sodium lutetium sulfide (NaLuS2) (R-3m, #166) by HSEsol -> heat of formation -2.04 eV/atom
CuNb3O8 (P21/c, #14) by HSE06+D3 -> unit cell dimension a 7.484 Å, length of lattice vector b 5.011 Å, c-axis lattice parameter 15.268 Å, lattice angle β 107.30 degrees; vs lab value: a = 7.536 Å (powder X-ray diffraction, on the paper's own axes)
Bi4GeTe7 (P-3m1, #164) by r²SCAN0 -> unit cell dimension a 4.354 Å, c-axis lattice parameter 25.148 Å; vs lab value: a = 4.352, c = 23.925 Å (hexagonal)
TaCl5 (C2/m) by r²SCAN+rVV10, corrected for spin-orbit coupling -> computed Eg (direct) 2.99 eV